Simulation summary

NbAlMg2O6 (Fm-3m) / HSE06 / V/N 10.7 Å3/atom
InScN2 (Pmmn), uniaxial [001] strain of -1% / PBEsol / V/N 11.8 Å3/atom
Cu2Ti (P6/mmm) / HISS / V/N 13.2 Å3/atom
BiPtTe (Pmn21) / MACE-MPA-0 (machine-learned potential) / V/N 26.9 Å3/atom
SnGe3Si6 (I-4m2), uniaxial [110] strain of -1% / LDA / V/N 21.3 Å3/atom
NiCoHfSi3 (R3m), at p = 8 GPa / r2SCAN / V/N 13.8 Å3/atom
Ag3PS4 (Pmn21) / CHGNet 0.3.0 (machine-learned potential) / V/N 22.3 Å3/atom [lab value: volume = 21.32 Å³/atom (diffraction)]
NbHf (Fd-3m) / HSE06 / V/N 20.1 Å3/atom
AlNiCoNb (F-43m) / optB86b-vdW / V/N 13.1 Å3/atom
NiYB2 (Amm2), at p = 2 GPa / MACE-MPA-0 (machine-learned potential) / V/N 13.4 Å3/atom
NaH3N3C3O3Cl (R3m), (0001) in-plane biaxial strain of -0.75% / PBEsol / V/N 13.7 Å3/atom
MgCdCs2I2Br4 (I4/mmm) / r2SCAN / V/N 35.7 Å3/atom
TaFeF6 (Fm-3m), uniaxial [001] strain of +1% / PBEsol / V/N 16.3 Å3/atom
Au2Ba4AsP (P2/m) / HISS / V/N 38.2 Å3/atom
hcp palladium (P63/mmc) / optB88-vdW / V/N 15.3 Å3/atom [lab value: Pd (Fm-3m): volume = 14.75 Å³/atom (diffraction)]
CoMnEuP2 (I-4m2) / r2SCAN (remark: doubtful: it relaxed to a cell whose proportions differ from the given one's by over 8%) / V/N 16.7 Å3/atom
In4S2Te3Se (P1), (010) in-plane biaxial strain of +2% / r2SCAN / V/N 33.7 Å3/atom
Hg3CdTe4 (I-42m), at p = 3 GPa / BEEF-vdW / V/N 35.1 Å3/atom
K2TeBr3Cl3 (Cm) / r2SCAN / V/N 32.2 Å3/atom
PdZr2As3 (P-4m2) / BEEF-vdW / V/N 19.3 Å3/atom
Cu3PdNi2P6 (R-3) / PBEsol / V/N 13.6 Å3/atom
MnP-type iridium monosilicide (Pnma) / OFR2 / V/N 14.1 Å3/atom [lab value: volume = 13.99 Å³/atom (diffraction)]
La2Mg (I4/mmm) / PBEsol / V/N 31.3 Å3/atom
MgLaAsO (P4/nmm) / PBEsol / V/N 19.8 Å3/atom
BaLaIr2Ge2 (P4mm) / HSE06 (remark: doubtful: it relaxed to a cell whose proportions differ from the given one's by over 8%) / V/N 25.5 Å3/atom
In2AgCa (R3m) / PBEsol / V/N 25.5 Å3/atom
Ga2Re2YC (P4/mmm) / HSE06 / V/N 15.6 Å3/atom
TaVCSe2 (P3m1), (11-20) in-plane biaxial strain of +1.5% / r²SCAN+D3(BJ) / V/N 16.4 Å3/atom
Zr3Se2SH3Cl3 (Cm) / HSE06+D3(BJ) / V/N 16.7 Å3/atom
Bi2Ni2LaMg (P-3m1) / PBEsol / V/N 21.0 Å3/atom
SrNi2Ga3 (P6/mmm) / MS0 / V/N 16.8 Å3/atom
Au2AgSn2 (P-3m1) / optB88-vdW / V/N 23.9 Å3/atom